{"compound": "Zr3CoBi", "space_group": "P21/m", "system": "(010) surface, 7.9 Å film", "method": "r²SCAN", "electronic density of states near the Fermi level (within about 0.2 eV) [states/eV per atom]": 0.884}
{"compound": "ScZr5N6", "space_group": "C2/m, #12", "system": "hafnium on the zirconium site (site 3 of 3), 1-in-15 replacement", "method": "PBEsol", "remark": "doubtful: two programs disagree under PBEsol", "substitution energy E_sub [eV]": 0.04}
{"compound": "SrFeRhAs2", "space_group": "I-4m2, #119", "system": "(100) surface, thickness t = 4.0 Å", "method": "PBEsol", "remark": "doubtful", "electronic density of states near the Fermi level (within about 0.2 eV) [states/eV per atom]": 0.791, "spin polarization near the Fermi level [%]": -27.59}
{"compound": "BaMgPdAl", "space_group": "R3m, #160", "method": "r²SCAN", "atomic volume [Å³ per atom]": 27.3}
{"compound": "KCuO2", "space_group": "Cmcm, #63", "system": "(100) surface, thickness t = 6.7 Å", "method": "r2SCAN+D3(BJ)-ATM", "surface energy [J/m^2]": 0.39}
{"compound": "Hf2MoPtSi2", "space_group": "Pmc2_1, #26", "system": "(110) surface, thickness t = 10.1 Å", "method": "rev-vdW-DF2", "remark": "doubtful: it includes the strain energy of another functional's geometry", "surface energy [J/m^2]": 2.62}
{"compound": "SrInBF6", "space_group": "P1", "system": "sheet, 1 layer", "method": "HSE06", "computed smallest valence-to-conduction band gap at the same k-point [eV]": 4.398}
{"compound": "Ba2SrIn", "space_group": "P4mm, #99", "system": "cesium on the barium site (12-fold site), 1-in-16 replacement", "method": "r²SCAN", "a-axis lattice constant [angstrom]": 4.238, "cell length c [angstrom]": 11.22, "avg. dopant–NN distance (12 neighbors) [angstrom]": 4.601, "change in average atomic volume [%]": 1.201}
{"compound": "TaNbMoRh", "space_group": "F-43m, #216", "system": "iridium on the rhodium site, 1-in-8 replacement", "method": "LDA", "electronic density of states near the Fermi level (within about 0.4 eV) [states/eV per atom]": 0.906}
{"compound": "L10 FePt", "space_group": "P4/mmm, #123", "experimental value": "net moment 1.7 μB/atom", "method": "WC", "net spin moment [μ_B/atom]": 1.59}
{"compound": "CsRbPdSe2", "space_group": "C2/m, #12", "method": "BEEF-vdW", "remark": "doubtful", "harmonic average of the effective mass of holes over crystal directions [m0]": 1.574}
{"compound": "ordered In0.5Ga0.5P0.5As0.5", "space_group": "Pmm2, #25", "system": "(010) surface, thickness t = 14.2 Å", "method": "HISS", "computed E_gap [eV]": 1.37}
{"compound": "FrAt", "space_group": "Pm-3m, #221", "method": "PBEsol", "electron band mass [m0]": 0.18}
{"compound": "Ti2PtNiAl2", "space_group": "P-6m2, #187", "system": "(11-20) surface, thickness t = 6.5 Å", "method": "HSE06", "electronic density of states near the Fermi level (within about 0.2 eV) [states/eV per atom]": 0.780}
{"compound": "MgCd5Te6", "space_group": "P2, #3", "system": "neutral cadmium-on-tellurium antisite defect (next to 4 Cd), cell size N_atoms = 24", "method": "LDA", "computed energy separation between the highest filled and lowest empty states [eV]": 0.000}
{"compound": "Sc2TiB6", "space_group": "P6/mmm, #191", "system": "(10-10) surface, thickness t = 13.9 Å", "method": "HSE06", "work function [eV]": 3.61}
{"compound": "BiGaO3", "space_group": "P2_1/c, #14", "system": "(001) surface, thickness t = 15.1 Å", "method": "r2SCAN+rVV10", "computed smallest valence-to-conduction band gap at the same k-point [eV]": 3.470}
{"compound": "Sr2MgRh4Ge3", "space_group": "C222", "method": "PBEsol+DMFT", "largest lasting magnetic moment of any d shell in the paramagnetic regime [μB]": 0.040, "instantaneous d-shell moment (maximum over sites) [μB]": 1.159}
{"compound": "Ba3Ge4", "space_group": "Immm, #71", "system": "(100) surface, thickness t = 8.5 Å", "method": "r²SCAN", "average distance from each atom to its closest neighbor [angstrom]": 2.901, "film thickness t from the outermost nuclear positions [angstrom]": 7.076, "minimum interatomic distance [angstrom]": 2.447}
{"compound": "Fe3RhCo2", "space_group": "P4/mmm, #123", "method": "r²SCAN", "electronic density of states near the Fermi level (within about 0.2 eV) [states/eV per atom]": 0.573, "spin polarization near the Fermi level [%]": -58.20, "largest local spin magnetic moment μ_spin [μB]": 3.146}
{"compound": "ZrSnPtS6", "space_group": "Cm", "method": "HSE06", "remark": "doubtful: it includes the strain energy of another functional's geometry", "ΔHf [eV atom⁻¹]": -0.84}
{"compound": "Rh5Sn", "space_group": "Cmmm, #65", "system": "(010) surface, thickness t = 11.6 Å", "method": "PBEsol", "work function [eV]": 5.06}
{"compound": "GdCo2Si2", "space_group": "I4/mmm", "system": "neutral Co vacancy, 40-atom cell, from the pure elements", "method": "PBEsol", "formation energy [eV]": 1.99}
{"compound": "ordered In0.5Al0.5P0.125As0.875", "space_group": "R3m, #160", "system": "neutral indium vacancy (site 4 of 4), 48-atom cell, chemical potentials of the pure elements", "method": "r²SCAN", "remark": "doubtful", "formation energy [eV]": 3.52}